{"formula": "Ti2HfSiO8", "sg": "Cmm2, #35", "case": "at 6 GPa", "xc": "r²SCAN+D3(BJ)-ATM", "volume per atom [Å³/atom]": 10}
{"formula": "ZrCuAl2", "sg": "P4/mmm", "xc": "PBEsol", "lowest ω_opt(Γ) (< 0 if imaginary) [cm⁻¹]": 115.2}
{"formula": "Ti2InC", "sg": "R3m", "xc": "HSE06", "ΔHf [eV/atom]": -0.8}
{"formula": "PtNa2P2", "sg": "Cmcm, #63", "xc": "PBEsol", "ΔHf [eV/atom]": -0.4}
{"formula": "Mn5Si", "sg": "R32, #155", "xc": "r2SCAN", "remark": "doubtful", "lowest ω_opt(Γ) (< 0 if imaginary) [cm⁻¹]": 126.4}
{"formula": "Sn2Ge5C", "sg": "Cmm2, #35", "case": "+1.6% biaxial strain in (100), no Poisson relaxation", "xc": "SOGGA", "density of states within about 0.2 eV of the Fermi energy [states/eV per atom]": 0.181, "ΔE vs. the undeformed cell [meV per atom]": 5.585, "direction-averaged in-plane stress σip (positive for tension) [GPa]": 2.466}
{"formula": "AuLaO2", "sg": "R-3m, #166", "xc": "revPBE0", "lowest ω_opt(Γ) (< 0 if imaginary) [cm⁻¹]": 83.21}
{"formula": "RuZrS", "sg": "F-43m, #216", "xc": "SCAN+rVV10", "ΔHf [eV/atom]": -0.8}
{"formula": "TiSiC2", "sg": "R3m, #160", "case": "uniaxial [0001] strain of -0.5%", "xc": "PBEsol+DMFT", "largest persistent d-electron local moment in the paramagnet [Bohr magnetons]": 0.026, "largest equal-time local magnetic moment of any d shell [Bohr magnetons]": 1.463}
{"formula": "Ba5S4Se", "sg": "C2/m, #12", "xc": "r2SCAN", "density [g cm⁻³]": 4.385, "mean nearest-neighbour distance [Å]": 3.211, "a-axis length [Å]": 15.17, "cell length b [Å]": 4.574, "unit-cell edge length c [Å]": 11.21, "interaxial angle β in the conventional cell [°]": 119.5}
{"formula": "BaSrAu2Si4P6", "sg": "Pm", "xc": "SevenNet-0 (machine-learned potential)", "modulus of rigidity (Hill average) [GPa]": 10.11, "Young's modulus (Voigt–Reuss–Hill average) [GPa]": 27.45, "frequency of the highest optical mode at Γ in the computed cell [cm⁻¹]": 474.6, "ΔH_mix relative to BaAuSi2P3 (P21/m) and SrAuSi2P3 (P21/m) [meV per atom]": 2.225, "Poisson's ratio (Voigt–Reuss–Hill average)": 0.357, "polycrystalline longitudinal sound velocity [km s⁻¹]": 3.158}
{"formula": "ilmenite TiNiO3", "case": "uniaxial [0001] strain of -1.5%", "xc": "PBEsol", "remark": "not the ground state", "volume per atom [Å³/atom]": 10, "experiment": "unstrained TiNiO3 (R-3): volume = 10.08 Å³/atom (diffraction)"}
{"formula": "ZrAg3F7", "sg": "Cm, #8", "xc": "SevenNet-0 (machine-learned potential)", "ΔHf [eV/atom]": -2.2}
{"formula": "AlGaIn2O6", "sg": "P-6m2, #187", "case": "at 10 GPa", "xc": "PET-OMAD-S (machine-learned potential)", "volume per atom [Å³/atom]": 11}
{"formula": "AlB2-type TiB2", "sg": "P6/mmm, #191", "xc": "r2SCAN", "remark": "doubtful: two programs disagree under PBEsol", "phonon-induced electrical resistivity parallel to the basal plane at 300 K [uOhm cm]": 6.275, "c-axis ρe-ph at 300 K [uOhm cm]": 7.924, "experiment": "resistivity = 9 μΩ cm (298 K, probably sintered sample), resistivity = 6.5 μΩ cm (single crystal, along c, 293 K)"}
{"formula": "PtLa2CaSr", "sg": "P4/mmm, #123", "xc": "PBEsol", "ΔHf [eV/atom]": -0.4}